Calculated properties

* NbCoNiAl (F-43m), (110) surface, 4.2 Å film: PBEsol+SOC N(E) within ~0.2 eV of E_F 1.073 states/eV per atom, largest atomic spin magnetic moment 0.257 μ_B, highest atom-resolved orbital moment m_L in absolute value 0.011 μ_B
* Ag2CdSiS4 (I-42m), (100) surface, 13.8 Å film: HSE12 calculated minimum direct energy gap 2.099 eV [lab value: bulk Ag2CdSiS4 (Pmn21): band gap = 2.56 eV (powder, diffuse reflectance)]